First-principles data

Task: estimate the r2SCAN result for Au3Cu in Pmmm.
Answer: volume 16.1 Å³/atom
In the lab, Au3Cu (Pm-3m) shows a volume of 15.76 Å³/atom (diffraction).

Task: estimate the MS0 result for RbBr in R3m.
Answer: volume 42.1 Å³/atom
When RbBr (Fm-3m) is measured, the volume is 40.65 Å³/atom (diffraction).

Q: What does EAM (force field) give for CuAl6 in R-3?
A: The volume is 16.0 Å³/atom.

Task: estimate the rVV10 result for SnGeS3 in P21/c.
Answer: volume 25.2 Å³/atom
Experiment gives it a volume of 24.47 Å³/atom (diffraction).

Task: estimate the PBEsol result for NiAgCu2 in R3m.
Answer: volume 12.5 Å³/atom

Q: What does PBEsol give for Co2RuNiCu3 in Fmm2?
A: The volume is 11.2 Å³/atom.

Task: estimate the SevenNet-0 (machine-learned potential) result for CoNiCu3 in Imm2.
Answer: volume 11.3 Å³/atom

Task: estimate the r2SCAN result for Zr5TiPt4Ni2 in Pm.
Answer: volume 17.8 Å³/atom

Q: What does PBEsol give for RhAsP in P21/c?
A: The volume is 16.0 Å³/atom.

Q: What does r2SCAN give for Al5N2PSb2 in Imm2?
A: The volume is 17.2 Å³/atom.

Task: estimate the PET-OMAD-S (machine-learned potential) result for La3AuZn2 in P4/mmm (remark: doubtful: it relaxed to a cell whose proportions differ from the given one's by over 8%).
Answer: volume 25.1 Å³/atom

Q: What does PET-OMat-S (machine-learned potential) give for ScIn3Ti2Zn2N2 in Fmmm?
A: The volume is 17.7 Å³/atom.

Task: estimate the MACE-MPA-0 (machine-learned potential) result for TaV3Mn4Co8 in Pm-3m.
Answer: volume 12.4 Å³/atom

Task: estimate the PBEsol result for Zr3C in R-3m.
Answer: volume 18.2 Å³/atom

Q: What does r2SCAN give for TaWIr3Co3 in Amm2?
A: The volume is 13.4 Å³/atom.

Q: What does HSE06 give for antiperovskite Sr3SnO in Pm-3m?
A: The volume is 27.6 Å³/atom.